Calculated properties

Formula  Space group  Case  Theory  Remark  Result  experiment
B3PSb2  P3m1  -1% biaxial strain in the (0001) plane  r²SCAN  -  harmonic average of the effective mass of holes over crystal directions 0.224 m_e; strain energy 3.069 meV per atom; mean in-plane stress (negative in compression) -3.153 GPa  -
tin(II) iodide (SnI2)  -  atomically thin sheet, on the lattice of GeI2  PBEsol  -  theoretical Eg^dir 2.528 eV  -
lanthanum oxychloride (LaOCl)  P4/nmm  -  PBEsol  -  volume per atom 19 Å^3/atom  volume 19.47 Å³/atom (293 K, diffraction)
PbSnSSe  Amm2  +1.6% uniaxial strain along [100], other dimensions held  rev-vdW-DF2  -  harmonic average of the effective mass of holes over crystal directions 0.156 m_e; strain energy 1.529 meV per atom; σ (uniaxial, tension positive) 1.211 GPa  -
Li2PbNAs  P4/mmm  +0.5% biaxial strain in the (001) plane  LDA  -  density of states within about 0.2 eV of the Fermi energy 0.506 states/eV per atom; strain energy 0.383 meV per atom; mean in-plane stress (negative in compression) 0.812 GPa  -
lithium orthogermanate (Li4GeO4)  Cmcm  -  PBEsol  -  crystallographic density Dx 3.167 g/cc; average distance from each atom to its closest neighbor 1.845 angstrom; unit cell dimension a 7.782 angstrom; b-axis lattice constant 7.328 angstrom; lattice constant c 6.045 angstrom; average nearest-neighbor distance at the 4-coordinate Ge site 1.775 angstrom  a = 7.772 Å (polycrystal, powder X-ray Rietveld refinement, on the paper's own axes)
L12 TiNi3  Pm-3m  -  r²SCAN  -  incompressibility 216 GPa  -
Mg4TiSnO8  F-43m  on the lattice of Mg4SnSiO8  PBEsol  -  lowest zone-center optical phonon frequency (negative if imaginary) 166.1 1/cm; one-third of the trace of the high-frequency dielectric tensor 3.720; isotropically averaged refractive index n(λ → ∞) 1.929; ne − no 0.000  -
Zn2Cl3Br  P3m1  -  PBE+D3  -  theoretical VBM–CBM gap 3.2 eV  -
Cd4CCl4  I4/mmm  -  r²SCAN  -  harmonic average of the effective mass of holes over crystal directions 1.443 m_e  -
ilmenite-type zinc metagermanate  R-3  at 4.5 GPa  GLLB-SC  -  theoretical Eg^dir 4.785 eV  -
Pb6HgZnS8  P2/m  -  PBEsol  doubtful: it includes the strain energy of another functional's geometry  formation energy from the elements -0.5 eV per atom  -
Hg3Zn3SeTe5  P3m1  +1% biaxial strain in the (0001) plane  r²SCAN  -  volume per atom 31 Å^3/atom  -
Hg2ZnTe3  C2  +1% uniaxial strain along [100]  PBE  -  lowest zone-center optical phonon frequency (negative if imaginary) 22.51 1/cm  -
PbGeO2  -  atomically thin sheet  r²SCAN  -  VBM depth below vacuum 4.8 eV  -
SnMoS4  P3m1  -  LDA  -  density of states within about 0.2 eV of the Fermi energy 0.226 states/eV per atom  -
CdMgSn2O6  R3  +2.4% biaxial strain in the (11-20) plane  r2SCAN+D3(BJ)  -  me* 0.24 m_e  -
CSi5  P3m1  -  GFN1-xTB (tight binding)  -  incompressibility 92 GPa  -
LuAlZr2O7  Imma  -  r²SCAN  -  formation energy from the elements -3.2 eV per atom  -
2H-WSe2  P63/mmc  -1% biaxial strain in the (0001) plane  LDA  without LO-TO splitting  highest-frequency Γ mode without LO–TO splitting 313 1/cm  unstrained WSe2 (P63/mmc): highest zone-centre phonon 310 cm⁻¹ (resonant Raman scattering)
GeY2S4  I-4m2  +2.25% uniaxial strain along [001]  MACE-MPA-0 (machine-learned potential)  -  strain energy 4.265 meV per atom; σ (uniaxial, tension positive) 2.427 GPa  -
Pt5InP  P4/mmm  +0.75% biaxial strain in the (001) plane  MACE-MPA-0 (machine-learned potential)  -  volume per atom 16 Å^3/atom  -
Sn2Ge3Si3  Cm  -  PBEsol  -  formation energy from the elements 0.1 eV per atom  -
AlGa4PAs4  Cm  -  PBEsol+D3  -  me* 0.06 m_e  -